{"compound": "TlOCl (thallium(III) oxychloride)", "space_group": "Pmmn", "system": "2D sheet, 2-layer-thick film", "method": "HSEsol", "electron affinity [eV]": 6.33}
{"compound": "Ti5Co6Cu", "space_group": "Immm", "system": "(001) surface, 6.0 Å slab", "method": "DFT (r2SCAN)", "surface energy [J/m2]": 2.41}
{"compound": "cubic zirconium(IV) carbide", "system": "substitutional sulfur impurity at the carbon site, 1 out of 16", "method": "DFT (r2SCAN)", "lattice constant a [Å]": 4.747, "mean distance from the doped site to its 6 nearest neighbours [Å]": 2.499, "change in volume per atom [%]": 2.265}
{"compound": "NbMoSi2C4", "space_group": "P3m1", "system": "substitutional phosphorus impurity at the silicon site (site 1 of 2), 1 out of 8", "method": "DFT (LDA)", "remark": "doubtful: it includes the strain energy of another functional's geometry", "substitution energy [eV]": 0.52}
{"compound": "LaAuInGa2", "system": "film, in (100) orientation,, thickness ≈ 9 Å, indexed as {100} in the underlying tetragonal cell, Tl substituted for the outermost Ga", "method": "DFT (r2SCAN)", "work function [eV]": 4.07}
{"compound": "CsVI3", "space_group": "P63/mmc", "method": "mBEEF", "remark": "not the ground state", "largest spin moment on one atom [μB]": 2.703, "experimental value": "ordered moment = 1.64 μB (for V, extrapolated to 0 K, by neutron scattering)"}
{"compound": "CuZn2Al", "space_group": "I4/mmm", "method": "rev-vdW-DF2", "density of states within about 0.2 eV of the Fermi level [states/eV per atom]": 0.319, "mean Fermi velocity [10⁵ m/s]": 11.37}
{"compound": "Hf2Ta3Mo3C8", "space_group": "P1", "system": "neutral antisite molybdenum on the tantalum sublattice (site 2 of 3), 32-site supercell", "method": "DFT-PBEsol", "remark": "doubtful: the cell isn't fully relaxed", "density of states within about 0.4 eV of the Fermi level [states/eV per atom]": 0.323}